Crystal  Symmetry  Case  Functional  Remark  Highest optical phonon frequency at Γ [1/cm]  experiment
VNbO4  Pmma, orthorhombic  -  DFT (PBE)  without LO-TO splitting  756  -
wurtzite BP  -  -  PET-MAD-S 1.6 (machine-learned potential)  without LO-TO splitting  808  BP (zinc blende, F-43m): highest zone-centre phonon 794 cm⁻¹ (300 K, Raman scattering)
Cd2HfO4  Pbam, orthorhombic  -  SevenNet-l3i5 (machine-learned potential)  without LO-TO splitting  636  -
rock-salt ZrS  Fm-3m  -  r2SCAN meta-GGA  without LO-TO splitting  243  -
WMoS2Se2  Pm, monoclinic  [100] axis strained by +4.5%, remaining dimensions unchanged  PBE+D3(BJ)  without LO-TO splitting  416  -
MgZn3S3Se  P3m1, trigonal  -  DFT (PBEsol)  without LO-TO splitting  364  -
calcite-type GaBO3  -  -  DFT (PBE)  without LO-TO splitting  1205  -
Sn2HfGeP4  Cm  -  PET-OMAD-S (machine-learned potential)  without LO-TO splitting  404  -
t-ZrO2  -  (110) plane strained biaxially by +1.5%, remaining dimensions unchanged  DFT (PBE)  without LO-TO splitting  602  unstrained ZrO2 (tetragonal, P42/nmc): highest zone-centre phonon 648 cm⁻¹ (powder, Raman spectroscopy)
CaPt  P213  -  PET-MAD-S 1.6 (machine-learned potential)  without LO-TO splitting  228  -
CdF2  -  sheet, +3.2% uniaxial strain along a shortest lattice vector  PBE+D3  without LO-TO splitting  305  -
CsCl-type RuSi  -  -  PET-MAD-S 1.6 (machine-learned potential)  without LO-TO splitting  246  -
Cs2TeCl3Br3  R3m  -  DFT (PBEsol)  without LO-TO splitting  254  -
Al3P2As  P3m1, trigonal  constrained to the Ga3P2As lattice  PET-OMat-S (machine-learned potential)  without LO-TO splitting  425  -
RbGeBrI2  Cm, monoclinic  uniaxial [001] strain of +1.2%  DFT (PBEsol)  without LO-TO splitting  167  -
CdZnTe2  P3m1, trigonal  -  r2SCAN meta-GGA  without LO-TO splitting  170  -
rhombohedral Bi2Se3  -  +0.8% equibiaxial strain in (0001)  GFN1-xTB (tight binding)  without LO-TO splitting  206  Bi2Se3 (R-3m): highest zone-centre phonon 178 cm⁻¹ (at 4 K, by Raman scattering, on a single crystal)
Sn4SSe3  P4/mmm, tetragonal  -  DFT (PBEsol)  without LO-TO splitting  165  -
HgZnSSe  R3m, rhombohedral  -  PET-OMAD-S (machine-learned potential)  without LO-TO splitting  293  -
B2AlAsSb2  P3m1, trigonal  -  MACE-MPA-0 (machine-learned potential)  without LO-TO splitting  458  -
La2ScAl3O9  Cmmm, orthorhombic  -  SevenNet-0 (machine-learned potential)  without LO-TO splitting  804  -
BaSb2O6  P-31m, trigonal  -1.2% equibiaxial strain in (0001)  PW91  without LO-TO splitting  622  -
wurtzite BeTe  P63mc  -  DFT (PBEsol)  without LO-TO splitting  510  BeTe (F-43m): highest zone-centre phonon 461 cm⁻¹ (film, Raman scattering)
alpha-Ti  P63/mmc, hexagonal  +1.8% [0001]/[1-100] shear strain  DFT (PBEsol)  doubtful: differences from other cells or methods may come from unequal k-meshes, smearings or other settings; without LO-TO splitting  194  -
CoTe2  -  freestanding sheet  PET-OMat-S (machine-learned potential)  without LO-TO splitting  212  -
SnSi3C2Ge2  Pmm2, orthorhombic  -  GFN1-xTB (tight binding)  without LO-TO splitting  663  -
Ga2Al2GeO8  C2/m, monoclinic  constrained to the Ga2Al2SiO8 lattice  r2SCAN meta-GGA  without LO-TO splitting  935  -
SrVPb2  I4/mmm  -  PET-OMat-S (machine-learned potential)  without LO-TO splitting  186  -
Hg2BiBr  R3m, rhombohedral  -  PET-MAD-S 1.6 (machine-learned potential)  without LO-TO splitting  127  -
Ga2TeSe  P3m1, trigonal  (0001) plane strained biaxially by +1.6%, remaining dimensions unchanged  PBE+D3(BJ)  without LO-TO splitting  286  -
Ti2WAl5  Pmm2, orthorhombic  -  PET-OMAD-S (machine-learned potential)  without LO-TO splitting  369  -
SnGeSe2  -  freestanding sheet  DFT (PBEsol)  without LO-TO splitting  224  -